Calculated properties

[PBEsol] InGaSb2 (#156), +4.5% [11-20]/[1-100] shear strain (remark: without LO-TO splitting): top zone-centre optical mode = 205 cm^-1
[PBEsol] K4SnS4 (#215): static relative permittivity = 9.1
[PBEsol] In2PSb (#156), (11-20) in-plane biaxial strain of +1%, no out-of-plane cell relaxation: energy difference ΔE with respect to the unstrained lattice = 2.181 meV atom⁻¹, mean in-plane stress (negative in compression) = 1.158 GPa
[r²SCAN] alpha-SeBr, P = 8 GPa: calculated energy band gap = 0.47 eV
[PBEsol] SnO2 (Pccn): V/N = 17.9 Å3/atom [experiment: SnO2 (P42/mnm): volume 11.92 Å³/atom (diffraction)]
[MEAM (force field)] beta-NiAl, +1% biaxial strain parallel to (001): V/N = 12.0 Å3/atom [experiment: unstrained NiAl (Pm-3m): volume 11.96 Å³/atom (diffraction)]
[LDA] Li2FeTe2 (#115), +0.5% biaxial strain parallel to (001) (remark: not the ground state): DOS within ~0.2 eV of EF = 0.974 states/eV per atom, spin polarization near the Fermi level = -98.33 %, largest atomic spin magnetic moment = 3.159 Bohr magnetons
[PBEsol] Al2PAs (R3m): enthalpy of formation = -0.50 eV atom⁻¹
[PBEsol] Cd2SeTe (R3m), +2% biaxial strain in the (0001) plane: εzz (z normal to the (0001) plane) = -1.709 %
[rigid-ion Morse (force field)] BaCaSn2O6 (#123): lowest q = 0 optical phonon frequency ν_opt (minus sign if imaginary) = -42.30 cm^-1
[PBEsol] In5Al2N7 (#5), +1.6% biaxial strain parallel to (001): longest center-to-vertex distance in the In coordination polyhedron = 2.195 Å, εzz (z normal to the (001) plane) = -1.674 %
[rev-vdW-DF2] LaCuAl3 (I4mm): enthalpy of formation = -0.50 eV atom⁻¹